First-principles data

formula; symmetry; system; functional; volume [Å³/atom]; measured
YbCN3H3; P6_3/m; -; GGA-PBE; 10.5; volume 9.99 Å³/atom (293 K, diffraction)
CaBe2As2; P-3m1; -; GGA-PBE; 17.8; -
Mn-Ni-In-Sn compound Mn2Ni4InSn; P4mm; -; r²SCAN; 13.8; -
C4H2S4; P1; -; HSE06+D3; 15.3; -
Sc-Hf-Rh-Pt compound ScHfRhPt; F-43m; -; GGA-PBE; 17.8; -
manganese trifluoride; C2/c; -; r²SCAN+U; 12.7; volume 12.55 Å³/atom (diffraction)
Hf-Zr-Ir-Sn compound HfZrIr2Sn2; P-6; -; r²SCAN; 19.1; -
zinc cobalt oxide (ZnCo4O5); I-4m2; -; HSE; 11.9; -
B2 Co1 O6 Rh1; R-3; nonmagnetic calculation; r²SCAN+U; 8.4; -
Br1 Cl3 Tl4; Pmmm; -; r²SCAN+rVV10; 28.2; -
Eu2 H2 N2 Ru1; I4/mmm; -; r²SCAN; 11.9; -
sodium manganese phosphide (Na2MnP); P4/nmm; -; r²SCAN; 22.9; -